According to MGGAC, Cs2NaMnH6 in P-3m1 has a maximum site-projected spin moment of 2.048 Bohr magnetons. At the DFT-r2SCAN level, the (10-11) face of Gadox (gadolinium oxysulfide) (5.9 Å thin film) shows a maximum site-projected spin moment of 6.913 Bohr magnetons. According to DFT-HSE06, a (11-20)-oriented MgSnCoF6 surface in P312 (10.6 Å thin film) has a maximum site-projected spin moment of 2.721 Bohr magnetons. According to DFT-PBEsol, a neutral V interstitial in CsVI3 in P63/mmc (30-atom cell) (remark: not the ground state; doubtful: two programs disagree under PBEsol) has a maximum site-projected spin moment of 2.689 Bohr magnetons. According to DFT-r2SCAN, neutral Cu_i in In6ReO12 in R-3 (simulation box of 38 atoms) (remark: doubtful) has a maximum site-projected spin moment of 1.669 Bohr magnetons. At the DFT-HSE06 level, a (1 1 0)-oriented Fe2HfF8 surface in I-42m (7.0 Å thin film) shows a maximum site-projected spin moment of 3.565 Bohr magnetons. At the DFT-HSE06 level, a (11-20)-oriented BaRhBiO6 surface in P312 (8.1 Å thin film) shows a maximum site-projected spin moment of 0.411 Bohr magnetons. At the DFT-HSE06 level, NbMoSeTe3 in P3m1 shows a maximum site-projected spin moment of 0.660 Bohr magnetons. At the DFT-PBEsol level, Ag2Cr3TaS8 in P2/m (remark: not the ground state) shows a maximum site-projected spin moment of 2.677 Bohr magnetons. At the HSE06+D3(BJ) level, MoVSe2Te2 in P-6m2 shows a maximum site-projected spin moment of 1.366 Bohr magnetons. At the DFT-r2SCAN level, neutral Mn_As (next to 3 Mn and 6 Nb) in NbMnAs in P-62m (simulation box of 27 atoms) (remark: not the ground state; doubtful) shows a maximum site-projected spin moment of 3.486 Bohr magnetons. At the PBEsol+U level, CoSnO3 (cobalt metastannate) in R-3 shows a maximum site-projected spin moment of 2.742 Bohr magnetons. At the DFT-r2SCAN level, the (11-20) surface of CsPrS2 in R-3m (4.2 Å film) shows a maximum site-projected spin moment of 1.875 Bohr magnetons. According to DFT-HSE06, Te substituting for Br in CuGaBr4 in I-4 (1 in 20) (remark: doubtful: the result may have an error that comes from the set-up or the analysis) has a maximum site-projected spin moment of 0.374 Bohr magnetons. According to DFT-r2SCAN, Ir substituting for Ta in wolframite InTaO4 in P2/c (1 in 4) (remark: doubtful) has a maximum site-projected spin moment of 0.913 Bohr magnetons. At the DFT (LDA) level, AgNi2GaF8 in Cmmm shows a maximum site-projected spin moment of 1.622 Bohr magnetons. According to DFT-HSE06, the (10-10) surface of LiTl2TiCl6 in P-3m1 (17.8 Å film) has a maximum site-projected spin moment of 0.860 Bohr magnetons. In experiments on CrI3 (R-3), the ordered moment is 3 μB (for Cr, 4 K, neutron powder diffraction). According to r2SCAN+rVV10, low-temperature chromium triiodide has a maximum site-projected spin moment of 3.173 Bohr magnetons and an orbital moment m_orb of the most strongly magnetic element of 0.058 Bohr magnetons. At the DFT-HSE06 level, a (1 1 0)-oriented FeNi5 surface in P4/mmm (10.4 Å thin film) (remark: doubtful: the run may have ended in a false, metastable or unconverged electronic or spin state) shows a maximum site-projected spin moment of 3.381 Bohr magnetons. At the HSE06+D3(BJ) level, neutral Bi_Se (next to 6 Ba) in Ba2Bi2Se5 in P-3m1 (simulation box of 36 atoms) (remark: doubtful: differences from other cells or methods may come from unequal k-meshes, smearings or other settings) shows a maximum site-projected spin moment of 0.378 Bohr magnetons. At the HSE12s level, Hf4CrN3 in P6_3/mmc shows a maximum site-projected spin moment of 3.617 Bohr magnetons. At the DFT-HSE06 level, a film with its surfaces parallel to the (010) planes of BaSr2FeO5 (with a thickness of about 12 Å, orientation given in the ordered crystal's own axes) shows a maximum site-projected spin moment of 3.850 Bohr magnetons. According to DFT-r2SCAN, a (1 1 0)-oriented MnPt4Ni5 surface in P4/m (8.4 Å thin film) (remark: doubtful: the result may have an error that comes from the set-up or the analysis) has a maximum site-projected spin moment of 3.877 Bohr magnetons. According to DFT (LDA), Zn3CoF8 in C2/m has a maximum site-projected spin moment of 2.597 Bohr magnetons. At the DFT-r2SCAN level, a neutral Cs vacancy (9-fold site) in Cs3IrF6 in C2/m (30-atom cell) (remark: doubtful: differences from other cells or methods may come from unequal k-meshes, smearings or other settings) shows a maximum site-projected spin moment of 0.309 Bohr magnetons. At the DFT-HSE06 level, W substituting for Y in Y2Si2O7 in P21/m (1 in 8) (remark: doubtful: two programs disagree under PBEsol) shows a maximum site-projected spin moment of 1.762 Bohr magnetons. According to DFT-r2SCAN, neutral V_Co in beta-HCoO2 (simulation box of 64 atoms) (remark: doubtful: the cell's symmetry or starting geometry may have kept it from a lower structure) has a maximum site-projected spin moment of 0.274 Bohr magnetons. At the rMS-RPBEl level, MnAuO3 in P21/m (remark: not the ground state) shows a maximum site-projected spin moment of 3.624 Bohr magnetons. At the rev-vdW-DF2 level, a (1 1 0)-oriented TiMnCoGe surface in F-43m (4.1 Å thin film) (remark: doubtful) shows a maximum site-projected spin moment of 2.030 Bohr magnetons. At the HISS level, a (100) film of Rh6CoPt2 (about 11 Å thick (on the ordered crystal's own axes), with Ir for the outermost Rh) shows a maximum site-projected spin moment of 2.502 Bohr magnetons. According to DFT-r2SCAN, a (10-10)-oriented NaTl2CrCl6 surface in P-3m1 (6.0 Å thin film) has a maximum site-projected spin moment of 2.816 Bohr magnetons. According to LDA+U, MnTiF6 (manganese hexafluorotitanate) in Fm-3m has a maximum site-projected spin moment of 4.636 Bohr magnetons.